At the r2SCAN+rVV10 level, SnBrI (space group Pnma) shows a volume of 34.2 Å³ per atom. At the GGA-PBEsol level, Ru2CuAl6 (space group C2/m) (Immm ordering) shows a volume of 16.4 Å³ per atom. According to r2SCAN+rVV10, BN (boron nitride) (space group P-6m2) (+2% strain applied along the [1-100] axis) has a volume of 8.9 Å³ per atom. Measurements on unstrained BN (F-43m) find a volume of 5.91 Å³/atom (diffraction). According to SevenNet-0 (machine-learned potential), KCs3I4 (space group Cmmm) has a volume of 56.5 Å³ per atom.